With r2SCAN+rVV10, we obtain for (NH4)2B4O7 (Fdd2) an average volume per atom of 8.4 Å³ per atom.
Calculations on ScMoC2 (P63/mmc) with r2SCAN meta-GGA yield an average volume per atom of 11.1 Å³ per atom.
With r2SCAN+rVV10, we obtain for CsNaH2Se2 (I4/m) an average volume per atom of 25.0 Å³ per atom.
With r2SCAN meta-GGA, we obtain for SrMg2Rh3 (P6/mmm) an average volume per atom of 18.8 Å³ per atom.
Calculations on MoAs2P2 (C2/c) with r2SCAN meta-GGA yield an average volume per atom of 18.0 Å³ per atom.
Calculations on MgAu3 (I4/mmm) with r2SCAN meta-GGA yield an average volume per atom of 17.3 Å³ per atom. In the lab, MgAu3 (Cmcm) shows a volume of 16.92 Å³/atom (diffraction).
With r2SCAN meta-GGA, we obtain for Cs2BiTaO6 (Fm-3m) an average volume per atom of 14.9 Å³ per atom.
Calculations on delafossite AgFeO2 (R-3m) with r2SCAN+U yield an average volume per atom of 12.5 Å³ per atom. Experimentally, it has a volume of 12.39 Å³/atom (diffraction).